Simulation summary

At the PBE0-1/3 level, monoclinic Cd₃S₂Te (Cm) (+3% biaxial strain in the (001) plane) shows a calculated min. direct gap of 2.586 eV.

According to revPBE0+SOC, orthorhombic C₈O₄Te₂ (Pca2₁) has a calculated min. direct gap of 2.805 eV.

According to DD-r²SCANH, monoclinic AsFO (Cc) (+3% biaxial strain in the (100) plane) has a calculated min. direct gap of 7.625 eV.

According to r²SCAN, K2CuAuBr6 (I4/mmm) has a calculated min. direct gap of 0.416 eV.

At the PBEsol level, monoclinic ordered PbSn₃Se₃.₅S₀.₅ (Cm) shows a calculated min. direct gap of 0.381 eV.

According to PBEsol, rhombohedral AlBiO₃ (R3c) (-1% biaxial strain in the (11-20) plane) has a calculated min. direct gap of 2.780 eV.

At the HSE06+D3 level, monoclinic C₇H₄Br₂O (P2₁/m) shows a calculated min. direct gap of 3.105 eV.

At the revM11 level, orthorhombic SrZrO₃ (strontium zirconium oxide) (Cmcm) (at 7.5 GPa) shows a calculated min. direct gap of 11.02 eV.

According to PBE0, orthorhombic Ag₂Se₃Sn (Cmc2₁) (-4.5% biaxial strain in the (001) plane, other dimensions held) has a calculated min. direct gap of 1.506 eV.

According to evGW0@PBEsol, cubic CdPb₃S₄ (P4̄3m) has a calculated min. direct gap of 1.928 eV and a 50th-percentile optical transition energy of 5.152 eV.

At the RS-DDH level, C6H6INO (P21) (at 1 GPa) shows a calculated min. direct gap of 5.703 eV.

According to HSE12s, rhombohedral Cu₂I₆Te (R3̄) has a calculated min. direct gap of 2.229 eV and a hole conductivity effective mass (directional harmonic mean) of 0.791 m_e.

At the AK13 level, tetragonal NbS₄Y (I4₁/a) shows a calculated min. direct gap of 1.385 eV.

At the r²SCAN level, monoclinic AsBa₂GaSn (P2₁/m) (remark: doubtful: the gap is so narrow that the bands may be crossed or inverted) shows a calculated min. direct gap of 0.383 eV.

At the SCAN0 level, 2H β-gallium monoselenide (-2% uniaxial strain along [11-20]) shows a calculated min. direct gap of 2.991 eV. Measurements on unstrained GaSe (P63/mmc) find a smallest direct gap of 1.97 eV (powder, diffuse reflectance).

At the HSE06+D3(BJ) level, triclinic C₁₂H₁₂Cl₄N₂Ni (P1̄) (on the lattice of C12H12Cl4N2Pd) shows a calculated min. direct gap of 2.304 eV.